Calculated properties

| crystal | space group | case | functional | remark | magnetic moment [μB per atom] | observed |
|---|---|---|---|---|---|---|
| AlB2-type MnB2 | P6/mmm | - | r²SCAN+SOC | not the ground state | 0.96 | saturation moment per atom = 0.0633 μB (AlB2 type) |
| L12 Fe3Ga | Pm-3m | +1.5% uniaxial strain along [111], other dimensions held | optPBE-vdW | - | 1.75 | - |
| Pb3V2O7 | I4/mmm | - | SOGGA11 | - | 0.08 | - |
| Mg2MnPN4 | Fmm2 | - | DFT (PBEsol) | - | 0.00 | - |
| CrNi2Al | P4_2/mmc | - | MGGAC | - | 1.20 | - |
| TlNiAlF6 | P312 | +3.6% biaxial strain in the (0001) plane, other dimensions held | PBEsol+U | - | 0.22 | - |
| MnSi | P213 | on the lattice of WSi | revTPSS | - | 1.06 | unstrained MnSi (cubic B20, P213): saturation moment per atom = 0.2 μB (single crystal, SQUID magnetometry) |
| La2Mn3ZnSn4 | P-4m2 | on the lattice of La2Mn3ZnGe4 | BEEF-vdW | - | 0.70 | - |